DFT results

## Bi3 La1 Sr3 (space group Cc)
hybrid DFT (HSE06) results
calculated smallest valence-to-conduction band separation at the same k-point: 1.09 eV

## delafossite CuTaN2 (space group R-3m)
hybrid DFT (HSE06) results
calculated smallest valence-to-conduction band separation at the same k-point: 1.74 eV
calculated band gap with SOC: 1.43 eV
expt.: band gap = 1.5 eV (delafossite, powder, diffuse reflectance)

## Au1 Bi1 Ca1 Pb2 S5 (space group Cm)
hybrid DFT (HSE06) results
calculated smallest valence-to-conduction band separation at the same k-point: 1.80 eV

## Cs2Rb8Cr11Te16 (space group Cm)
hybrid DFT (HSE06) results
calculated smallest valence-to-conduction band separation at the same k-point: 1.57 eV

## YSiHBrF3 (space group Cmcm)
hybrid DFT (HSE06) results
calculated smallest valence-to-conduction band separation at the same k-point: 3.51 eV
calculated band gap with SOC: 3.51 eV

## P2 Pd3 S2 Se6 (space group P-3m1)
hybrid DFT (HSE06) results
calculated smallest valence-to-conduction band separation at the same k-point: 2.19 eV

## Pb7Bi4Te11Se2 (space group C2/m)
hybrid DFT (HSE06) results
calculated smallest valence-to-conduction band separation at the same k-point: 1.05 eV

## K1 P3 (space group R3)
hybrid DFT (HSE06) results
calculated smallest valence-to-conduction band separation at the same k-point: 2.42 eV

## O2 Te1 (space group P2₁/c)
HSE06+D3 results
calculated smallest valence-to-conduction band separation at the same k-point: 3.41 eV
density: 5.86 g/cm³
decomposition energy (negative if stable): 8 meV atom⁻¹
expt.: O2 Te1 (alpha-O2 Te1 (paratellurite), P41212): smallest direct gap = 3.79 eV (powder, diffuse reflectance spectroscopy); O2 Te1 (paratellurite, P41212): density = 5.99 g/cm³ (298 K)

## Al1 As3 In4 Li2 Se4 (space group C2)
r2SCAN+rVV10 results
calculated smallest valence-to-conduction band separation at the same k-point: 0.88 eV

## Ge9 Si1 (space group Cmcm)
hybrid DFT (HSE06) results
calculated smallest valence-to-conduction band separation at the same k-point: 0.91 eV

## AuGaTe2 (space group I-42d)
hybrid DFT (HSE06) results
calculated smallest valence-to-conduction band separation at the same k-point: 0.28 eV

## Be1 C1 N2 (space group Cmc2₁)
hybrid DFT (HSE06) results
calculated smallest valence-to-conduction band separation at the same k-point: 3.48 eV

## La1 P1 (space group P6₃/mmc)
hybrid DFT (HSE06) results
calculated smallest valence-to-conduction band separation at the same k-point: 0.60 eV

## Al1 As1 Si4 (space group P3m1)
hybrid DFT (HSE06) results
calculated smallest valence-to-conduction band separation at the same k-point: 2.05 eV
calculated band gap with SOC: 1.27 eV

## Ge2 In1 Na1 Sn3 (space group P2₁2₁2)
HSEsol results
calculated smallest valence-to-conduction band separation at the same k-point: 0.73 eV
density: 5.29 g/cm³
decomposition energy (negative if stable): 67 meV atom⁻¹